DFT results

| formula | symmetry | case | functional | remark | result | experiment |
|---|---|---|---|---|---|---|
| Sn$_{3}$Ge$_{8}$C$_{3}$ | Cm | - | PBEsol | - | DOS near E$_{F}$ (about ±0.4 eV) 0.149 states/eV per atom | - |
| Co$_{8}$Ge$_{3}$Si$_{5}$ | R3 | nickel substituting for cobalt (site 3 of 4), substituted fraction x = 1/16 | r2SCAN | - | a 6.313 Å; c-axis lattice parameter 15.42 Å; average distance from the impurity site to the 13 nearest atoms 2.556 Å; lattice volume change on a per-atom basis 0.223 % | - |
| La4Zr3O12 | R-3 | N substituting for O (4-fold site), 1 in 24 | HSE06 | doubtful: it includes the strain energy of another functional's geometry | substitution energy 5.61 eV | - |
| CoTeBr | Pmmn | - | vdW-DF | - | maximum spin magnetic moment on a single atom 0.000 μB | - |
| Pb$_{2}$FeTaO$_{6}$ | Amm2 | neutral vacancy on the oxygen sublattice (next to 2 Ta), 30-atom supercell | r2SCAN | not the ground state | average outward movement of the atoms coordinating the defect site 0.194 Å; largest displacement magnitude among host-lattice atoms 0.707 Å | - |
| AuSn3Sb2 | I4/mmm | - | HISS | - | DOS near E$_{F}$ (about ±0.4 eV) 0.374 states/eV per atom | - |
| (11-20)-oriented Sc$_{2}$SbS surface | R3m | film thickness 3.7 Å | mBEEF | - | vacuum work function 4.06 eV | - |
| Nb$_{6}$FeAs$_{2}$ | P31m | neutral vacancy on the niobium sublattice (12-fold site), 27-atom host supercell, chemical potentials taken from the elemental phases | PBEsol | - | formation enthalpy 2.30 eV | - |
| HfZr$_{2}$S$_{2}$TeSe$_{3}$ | Cm | - | rVV10 | doubtful: the gap is so narrow that the bands may be crossed or inverted | calculated energy gap 0.05 eV | - |
| IrZn$_{2}$Ge | - | (0001)-oriented film, approximately 8 Å thick, indexed in the unit cell of the ordered structure | HSE06 | - | DOS near E$_{F}$ (about ±0.2 eV) 0.186 states/eV per atom | - |
| TiNb$_{2}$Al$_{2}$ | P4/mbm | - | AM05 | - | DOS near E$_{F}$ (about ±0.4 eV) 0.780 states/eV per atom | - |
| (10-10)-oriented Sc$_{3}$NiAl$_{5}$ surface | P-62m | film thickness 11.6 Å | HSE06 | - | calculated energy gap 0.00 eV | - |
| Nb$_{2}$MoAlC$_{2}$ | P3m1 | neutral vacancy on the molybdenum sublattice (3-fold site), 48-atom host supercell, chemical potentials taken from the elemental phases | PBEsol | - | formation enthalpy 1.48 eV | - |
| Zr$_{4}$NbZn$_{5}$ | P4/mmm | - | r2SCAN | - | average volume per atom 17.9 A^3/atom | - |
| (101)-oriented BaZnSe$_{2}$ surface | P4$_{2}$/m | film thickness 12.8 Å | LDA | - | electron affinity 3.11 eV | - |
| V$_{4}$AuC$_{3}$ | P6$_{3}$/mmc | - | PET-OMat-S (machine-learned potential) | - | ΔH$_{f}$ -0.47 eV atom⁻¹ | - |
| Sc$_{2}$FePt | - | (110)-oriented film, slab thickness of about 11 Å | r2SCAN | - | magnetic moment 0.41 μ_B/atom | - |
| (100)-oriented CoCrAs$_{2}$ surface | Pmn2$_{1}$ | film thickness 3.5 Å | r2SCAN+rVV10 | - | DOS near E$_{F}$ (about ±0.4 eV) 0.527 states/eV per atom; DOS spin polarization near E$_{F}$ -19.31 %; maximum spin magnetic moment on a single atom 2.888 μB | - |
| Zr$_{4}$InGeN$_{2}$ | P-6m2 | neutral interstitial nitrogen, 32-atom supercell | r2SCAN+SOC | - | DOS near E$_{F}$ (about ±0.4 eV) 0.399 states/eV per atom | - |
| c-BN | - | - | HSE06 | - | average volume per atom 5.8 A^3/atom | volume 5.91 Å³/atom (diffraction) |
| (100)-oriented V$_{7}$Rh surface | I4/mmm | film thickness 8.4 Å | PBEsol | - | DOS near E$_{F}$ (about ±0.2 eV) 1.097 states/eV per atom | - |
| BaCa$_{6}$ | R-3 | - | optB86b-vdW | - | DOS near E$_{F}$ (about ±0.2 eV) 1.415 states/eV per atom | - |
| Ca2LaYAl4Si4 | C2/m | - | PBEsol | - | polycrystalline P-wave velocity 6.326 km s⁻¹; shear sound speed (polycrystalline) 3.848 km s⁻¹; Debye temperature Θ$_{D}$ from the average sound velocity 456.9 K | - |
| L12 Fe3Ni | Pm-3m | - | optB86b-vdW | - | magnetic moment 1.57 μ_B/atom | - |